DFT results

Crystal & Symmetry & System & Theory & Remark & Result & experimental value \\
\hline
BAlSb$_{2}$ & R3m & (11$\bar{2}$0) face, 6.1 Å film & LDA & - & work function 4.2 eV & - \\
Ge$_{2}$SbAuTe$_{5}$ & P3m1 & (11$\bar{2}$0) face, 8.5 Å film & GGA-PBE & - & mean distance to the nearest neighbour 2.757 Å; distance between the film's outermost nuclei 6.745 Å; shortest distance between two atoms 2.602 Å & - \\
Cs2SiCl2F4 & I4/mmm & - & GGA-PBEsol & - & volume 22 Å³/atom & - \\
In2GaAs3 & I-4m2 & (100) surface, 8.3 Å film & PBEsol+D3 & - & electron affinity 3.9 eV & - \\
Zr2Fe & I4/mcm & - & r²SCAN & - & density of states within about 0.2 eV of the Fermi level 0.838 states/eV per atom & - \\
GaIn$_{5}$Se$_{6}$ & Cm & - & PET-OMAD-S+D3(BJ) (machine-learned potential) & - & bulk modulus 36 GPa & - \\
Sc$_{2}$F$_{3}$Br$_{3}$ & - & 2D slab & LDA & doubtful & ionization energy 6.7 eV & - \\
MnP-type nickel monosilicide & - & (001) face, 5.6 Å film & WC & - & work function 4.2 eV & NiSi (Pnma): work function 4.84 eV \\
ordered MoS$_{0.5}$Se$_{1.5}$ & P3m1 & Sc-for-Mo substitution (next to 6 Se), 1 in 8 & PBE+D3(BJ) & - & substitution energy 0.3 eV & - \\
In$_{3}$PAs$_{2}$ & P3m1 & (11$\bar{2}$0) face, 8.5 Å film & HSE06 & - & computed smallest direct gap 1.683 eV & bulk In3PAs2 (alloy, F-43m): band gap 0.7 eV (0 K, transmission edge and photoluminescence) \\
wurtzite cadmium telluride & - & (10$\bar{1}$0) face, 3.9 Å film & HSE06@PBE & - & ionization energy 5.7 eV & CdTe (F-43m): ionisation energy 5.9 eV (sum of gap and electron affinity) \\
Fe$_{2}$Re$_{2}$HfCd & Pm & - & r²SCAN & doubtful: it includes the strain energy of another functional's geometry & energy of formation 0.1 eV/atom & - \\
RuWO$_{4}$ & Cmmm & (010) face, 13.7 Å film & PET-OMAD-S (machine-learned potential) & - & surface energy 1.2 J/m2 & - \\
GeSi3 & P2/m & neutral Si vacancy (next to 4 Si), 32-atom cell, Ge-rich & GGA-PBEsol & doubtful: it includes the strain energy of another functional's geometry & defect formation energy 3.6 eV & - \\
tungsten & Im$\bar{3}$m & - & GGA-PBE & - & density of states within about 0.4 eV of the Fermi level 0.478 states/eV per atom; Drude plasma energy (mean over directions) 7.417 eV; resistivity times mean free path, ρλ (mean over directions) 8.542 10⁻¹⁶ Ω m² & plasma energy 6.41 eV (Drude fit by eye to infrared optical constants); W (Im-3m): product of resistivity and mean free path 10.1 10⁻¹⁶ Ω m² (film, by Fuchs' model, Fuchs-Sondheimer fit of resistivity against thickness) \\
WTi & Cmmm & - & SevenNet-l3i5 (machine-learned potential) & - & energy of formation -0.1 eV/atom & - \\